DFT results

According to r2SCAN, L12 HfPt3 [Pm-3m] has a volume of 16.1 A^3/atom. In experiments on HfPt3 (P63/mmc), the volume is 15.83 Å³/atom (diffraction).